Simulation summary

SrCd2As2 [P-3m1] by PBEsol -> mean atomic volume 25.1 A^3/atom
AlH3 [R-3c], at 5 GPa by GLLB-SC -> calculated E_g (direct) 6.076 eV [experiment: AlH3 (R-3c) at ambient pressure: optical gap 3.72 eV (powder, UV-vis diffuse reflectance absorption edge)]
dinickel silicide (Ni2Si) [#139] by PBEsol -> ab-plane ρ × λ 12.71 10⁻¹⁶ Ω m², c-axis resistivity–mean free path product 5.428 10⁻¹⁶ Ω m²
In2GaN3 [#164], +3% (0001) biaxial strain by PBEsol -> lattice strain perpendicular to the (0001) planes -1.476 %